| Compound | Symmetry | Theory | Remark | Formation energy [eV atom⁻¹] | experiment |
|---|---|---|---|---|---|
| tetragonal Hf5Pd3 | P4/mmm | SCAN | doubtful: it includes the strain energy of another functional's geometry | -0.59 | - |
| rhombohedral MgScAlO4 | R3m | vdW-DF-cx | - | -3.31 | - |
| orthorhombic In3BP3As | Amm2 | OFR2 | - | -0.10 | - |
| monoclinic La3Y2Si2O12 | C2/m | HSE06 | - | -3.20 | - |
| orthorhombic InGaAlAs3 | C2221 | HSE06 | - | -0.47 | - |
| trigonal RhAuSn2 | P-3m1 | MACE-MPA-0 (machine-learned potential) | - | -0.35 | - |
| hexagonal LiCuGa2O4 | P-6m2 | r²SCAN | - | -1.74 | - |
| YTaO4 | P4/nbm | r²SCAN | - | -3.54 | YTaO4 (M' monoclinic, P2/c): formation enthalpy = -2067 kJ/mol (powder, 298 K, oxide melt solution calorimetry with literature oxide enthalpies) |
| tetragonal CaLaTi4Ir6 | I4/mmm | r²SCAN | - | -0.84 | - |
| rhombohedral Y2TeS | R3m | r²SCAN | - | -1.96 | - |
| Be2ZnSSe2 | Cmc21 | r2SCAN+rVV10 | doubtful: it includes the strain energy of another functional's geometry | -0.98 | - |
| rhombohedral lithium aluminum disulfide | R-3m | vdW-DF2 | - | -1.28 | - |